Calculated properties

Compound & Symmetry & Case & Theory & Result & measured \\
\hline
wurtzite InAs (10$\bar{1}$0) surface & P6$_{3}$mc, hexagonal & 14.9 Å film & RPBE & calculated bandgap 0.58 eV & InAs (wurtzite, P63mc): band gap 0.44 eV (nanostructure, 300 K, polarized photocurrent spectroscopy) \\
Zr2Ti2GaAl3 & P2/m & - & DFT (PBE) & electronic DOS in a window of about ±0.4 eV centered on the Fermi energy 0.799 states/eV per atom; mixing enthalpy with respect to Pmmm Ti$_{4}$GaAl$_{3}$ and Pmmm Zr$_{4}$GaAl$_{3}$ 34.51 meV/atom & - \\